Computed values

DFT (PBEsol) run on cubic Cs2F6RbSc (No. 225), keeping the Cs2RbAlF6 lattice finished: calculated Eg = 7.3 eV
r2SCAN+D3(BJ) run on orthorhombic AlInMgO4 (No. 74) finished: directionally averaged hole effective mass (harmonic mean) = 1.431 mₑ
HSE06+BSE run on GaAl6BN8 (F-43m), at 6 GPa finished: n_BSE(589 nm) = 2.217
DFT (LDA) run on cristobalite-type AlO4P (No. 82), (001) biaxial strain, ε = -2% finished: energy difference ΔE with respect to the unstrained lattice = 1.708 meV atom⁻¹, average in-plane normal stress (+ tensile, − compressive) = -0.582 GPa
DFT (r2SCAN) run on Zr2PtNiGe2 (P-4m2) finished: heat of formation = -1.0 eV atom⁻¹
HISS run on orthorhombic Ag2Ca (No. 74) finished: volume = 24 Å³ per atom; vs experimental value: volume = 23.05 Å³/atom (diffraction)
DFT (PBEsol) run on cubic CoMnNiZn (No. 216) finished: heat of formation = -0.1 eV atom⁻¹
DFT (r2SCAN) run on orthorhombic Cd2MgSTe3Zn (No. 38) finished: heat of formation = -0.7 eV atom⁻¹
DFT (r2SCAN) run on monoclinic Ge3Si2Sn (No. 8) finished: effective mass of electrons = 0.19 mₑ
DFT (LDA) run on cubic Cu2LuMg (No. 225) finished: D(E) averaged from about 0.2 eV below to about 0.2 eV above EF = 0.686 states/eV per atom, mean carrier speed at the Fermi energy = 5.287 10⁵ m/s
DFT (LDA) run on orthorhombic BiBrZn (No. 63), keeping the ZnBiI lattice finished: softest optical mode frequency at q = 0 (negative if unstable) = 19.14 cm^-1
DFT (PBEsol) run on rhombohedral BiLuO3 (No. 148), under 2 GPa pressure finished: softest optical mode frequency at q = 0 (negative if unstable) = 102.1 cm^-1, average high-frequency dielectric constant = 5.698, long-wavelength index of refraction (isotropic average) = 2.387, optical anisotropy Δn (ne − no) = -0.054
PET-MAD-S 1.6 (machine-learned potential) run on trigonal Cd4Mg2S3Se3 (No. 156), (0001) biaxial strain, ε = +1% finished: energy difference ΔE with respect to the unstrained lattice = 1.415 meV atom⁻¹, average in-plane normal stress (+ tensile, − compressive) = 0.854 GPa
PET-OMat-S (machine-learned potential) run on cubic Ir3Rh (No. 221) finished: heat of formation = 0.0 eV atom⁻¹
hybrid DFT (HSE06) run on triclinic AgCu3Se6Si2 (No. 1) finished: calculated Eg = 1.7 eV
r2SCAN+SOC run on orthorhombic B2Ir2Sr (No. 70) finished: volume = 15 Å³ per atom; vs experimental value: volume = 15.19 Å³/atom (diffraction)